Calculated properties

At the sX-LDA level, PbCl4 (I-42m) (at 1.5 GPa) (remark: without LO-TO splitting) shows an ω_max(Γ) of 355 cm-1. According to PBEsol, VTi2SiC4 (P3m1) (on the lattice of TaTi2SiC4) has a lowest ω_opt(Γ) (< 0 if imaginary) of 99.40 cm-1. Experiment gives In0.25Ga0.75N (alloy, P63mc) a thermal conductivity of 2.8 W/(m K) (film, 608 nm, 295 K, time-domain thermoreflectance). According to r2SCAN, luzonite-type Ga3InN4 has an average κL at room temperature of 90.32 W/m-K and an average κL at room temperature (isotopically pure) of 102.0 W/m-K. At the PBEsol level, orthorhombic IrY2Si (Amm2, No. 38) ([001] axis strained uniaxially by +2%) (remark: without LO-TO splitting) shows an ω_max(Γ) of 331 cm-1.